Simulation summary

crystal, space group, case, functional, calculated band gap [eV], lab value
ordered LiGaSe1.5Te0.5, C2, on the lattice of Li2Ga2S3Te, RS-DDH, 3.13, -
hexagonal lanthanum oxysulfide, P-3m1, "+4.5% biaxial strain in the (0001) plane, other dimensions held", rSCAN, 3.26, -
FrKAgAuTe2, P3m1, -, PBEsol, 0.00, -
TiMoN2, P63/mmc, -, r2SCAN, 0.00, -
PdSe2, C2/m, -, r2SCAN, 0.00, PdSe2 (Pbca): band gap = 0.4 eV (thermal gap)
alpha-UH2O4, -, +3% biaxial strain in the (100) plane, HSE06, 4.04, -
Mg2Cu, P-3m1, on the lattice of Al2Cu, MS1, 0.00, "unstrained Mg2Cu (Fddd): band gap = 0 eV (metallic, no gap)"
ordered MgSb0.5As1.5, Cmc21, at 1 GPa, M08-HX, 3.11, -
BaZn2As2, P-3m1, +1% biaxial strain in the (0001) plane, HSE06, 0.53, "unstrained BaZn2As2 (tetragonal ThCr2Si2-type (beta), I4/mmm): band gap = 0.23 eV (ceramic, four-probe dc conductivity)"
YIn3C3, P63/mmc, -, evGW0@r²SCAN, 0.95, -
Cs2LiScCl6, Fm-3m, -, evGW@r²SCAN, 8.54, -
D022 NbPd3, I4/mmm, +1.5% biaxial strain in the (110) plane, PBEsol+DMFT, 0.00, -